First-principles data

LaIrSi3 [I4mm], -2% biaxial strain in the (001) plane by PET-OMat-S (machine-learned potential) (remark: without LO-TO splitting) -> highest phonon wavenumber at q = 0 (without LO–TO splitting) 386 cm-1
pyrite-type PtAs$_{2}$ by DFT-PBE -> bulk elastic modulus 133 GPa; vs measured: bulk modulus 224 GPa (cubic pyrite, powder, synchrotron X-ray diffraction in diamond anvil cell)
AlGe$_{2}$TaO$_{6}$ [Fm$\bar{3}$m, No. 225] by DFT (LDA) -> theoretical density 6.836 g/cm³, average nearest-neighbor distance 2.026 Å, lattice parameter a 7.585 Å, ⟨d$_{NN}$⟩ (Al site, 6-fold coordination) 1.850 Å
NaSrIn$_{3}$P$_{4}$ [P$\bar{4}$3m, No. 215] by DFT-PBEsol -> volume 27 A^3/atom
vysotskite (PdS) by RPBE -> calculated bandgap energy 0.0 eV; vs measured: band gap 1.6 eV
PbCaSb$_{4}$O$_{12}$ [P$\bar{3}$1m, No. 162], +2% uniaxial strain parallel to [1$\bar{1}$00] by DFT-PBEsol -> elastic strain energy 2.717 meV per atom, σ$_{uniaxial}$ (tensile > 0) 3.304 GPa
δ′-Ti$_{2}$N, -1.5% (100) biaxial strain by GFN1-xTB (tight binding) -> volume 12 A^3/atom; vs measured: unstrained Ti2N (I41/amd): volume 12.58 Å³/atom (diffraction)
SrBaPb$_{2}$S$_{6}$ [I$\bar{4}$2m, No. 121], pressure: 2 GPa by PET-OMAD-S (machine-learned potential) -> volume 27 A^3/atom